We ran r2SCAN on YNiC2 [Amm2] and found that its net moment is 0.00 μB/atom.
We ran PBEsol on Ca3AuN [Pm-3m] and found that its volume is 21.7 Å³/atom. Measurements on it find a volume of 22.42 Å³/atom (diffraction).
When Li2Ba4SrGa2P4H2S2 [Pc, no. 7] is calculated with r2SCAN with the gap of HSE06, with independent particles, the film's extinction coefficient k at 248 nm is 1.55 and the film's refractive index n at 248 nm is 2.59.
When SrAl2C2 [P-3m1] is calculated with r2SCAN, the energy of formation is -0.23 eV/atom.
When RuVO4 [Pc, no. 7] (double counting: fixed, bands: r2scan, kelvin: 600) is calculated with r2SCAN+DMFT at 600 K with a fixed double counting, the resistivity's change with a tenth of the assumed scattering rate is 54 %.
We ran r2SCAN+D4 on Li2Ge2S5 [Pmm2, no. 25] and found that its bulk modulus is 36 GPa.
We ran HSE06 on TeSeO4 [C2, no. 5] and found that its net moment is 0.00 μB/atom.
When Ce2CdN2Se2 [P42/nmc] is calculated with HSE06, the volume is 20.6 Å³/atom.